Calculated properties

Formula & Space group & System & Functional & Magnetization M [μB/atom] & experiment \\
\hline
TiCrAl4Ga2 & P4/mmm & - & GGA-PBEsol & 0.18 & - \\
TiVO4 & - & (010) film, about 8 Å thick ({100} on the underlying tetragonal axes), with Se for the outermost O & GGA-PBEsol & 0.17 & - \\
monoclinic Fe$_{4}$Pt$_{3}$Pd$_{2}$ & C2/m & (001) surface, 7.7 Å film & GGA-PBEsol & 1.60 & - \\
orthorhombic Mn$_{2}$FeSn & Cmcm & - & OFR2 & 1.31 & Mn2FeSn (alloy, P63/mmc): saturation moment per atom 1.045 μB (5 K, neutron powder diffraction) \\